With DFT (PBE), we obtain for Sc3V2Ga4 (P63/mcm) a magnetization M of 0.00 μB per atom. With DFT (PBE), we obtain for hexagonal YPtPb (P6̄2m, No. 189) a ρ of 11.76 g cm⁻³, a cohesive energy per atom of 5.06 eV atom⁻¹ and a N(EF) of 0.45 per eV per atom. With r2SCAN meta-GGA, we obtain for monoclinic La₂CuZrO₆ (P2₁/c, No. 14) a cell volume per atom of 13.4 Å³/atom. Calculations on NaBH4 (P-43m) with DFT (PBE) yield an E_f of -0.24 eV atom⁻¹. In the lab, NaBH4 (Fm-3m) shows a formation enthalpy of -183.4 kJ/mol (powder, 298.15 K, calorimetry of hydrolysis in aqueous HCl). With r2SCAN+U, we obtain for Ac2NiReO6 (P21/c) a magnetization M of 0.00 μB per atom. With HSEsol, we obtain for orthorhombic CsTlTiO₃ (Cmcm, No. 63) an E_f of -2.25 eV atom⁻¹. With r2SCAN+U, we obtain for orthorhombic LiMnFeO₄ (Imma, No. 74) a calculated smallest valence-to-conduction band separation at the same k-point of 2.11 eV. Calculations on orthorhombic TlInO₂Cl₂ (Pmm2, No. 25) with HSE06 hybrid DFT yield a calculated band-gap energy of 2.56 eV.